First-principles data

[rVV10] WTe2 (space group R3m): formation enthalpy = 0.03 eV/atom; vs experimental value: WTe2 (Pmn21): formation enthalpy = -0.131 eV/atom (single crystal, 298.15 K, fluorine combustion calorimetry)
[r2SCAN] Cr (chromium metal) (space group Im-3m): volume = 11.2 Å³/atom; vs experimental value: volume = 11.99 Å³/atom (diffraction)
[r2SCAN] Mn₈Zr₃Hf (space group P3m1): net spin moment = 0.66 μB per atom
[AM05] WMoP3As (space group Cm), Se substituting for As, 25% Se: DOS near E_F (about ±0.4 eV) = 0.393 states/eV per atom